Computed values

compound	symmetry	case	measured	theory	remark	result
orthorhombic perovskite potassium niobate	-	+0.8% (010) biaxial strain	unstrained KNbO3 (Amm2): volume 12.94 Å³/atom (diffraction)	DFT-PBEsol	-	average volume per atom 13 Å3/atom
tetragonal Nb2Al3	P4/m, no. 83	-	-	DFT (LDA)	-	density of states N(E) averaged over approximately E_F ± 0.2 eV 0.513 states/eV per atom
rhombohedral Hf2Mn3Ir	R-3m, no. 166	-1% (11-20) biaxial strain	-	SevenNet-0 (machine-learned potential)	not the ground state; doubtful: it relaxed to a cell whose proportions differ from the given one's by over 8%	strain energy per atom 1.993 meV atom⁻¹; average in-plane stress (σ_xx + σ_yy)/2 (tensile > 0) -2.172 GPa
B2 ScRu	-	-	-	DFT-HSE06	-	density of states N(E) averaged over approximately E_F ± 0.4 eV 0.505 states/eV per atom
tetragonal Ca3LaFe4C4	I4mm, no. 107	-1% (100) biaxial strain	-	DFT-PBEsol	-	density of states N(E) averaged over approximately E_F ± 0.4 eV 0.783 states/eV per atom; strain energy per atom 1.805 meV atom⁻¹; average in-plane stress (σ_xx + σ_yy)/2 (tensile > 0) -1.774 GPa
monoclinic CuAgGa2Br8	C2, no. 5	pressurized to 6 GPa	-	r2SCAN+D3(BJ)	-	static dielectric constant 6
cubic Fe2GaV	Fm-3m, no. 225	-2.25% (001) biaxial strain	-	PET-MAD-S 1.6 (machine-learned potential)	-	lowest zone-center optical phonon frequency (negative if imaginary) 232.3 cm^-1
trigonal V6N2O	P-31m, no. 162	-	-	rMS-RPBEl	-	average volume per atom 11 Å3/atom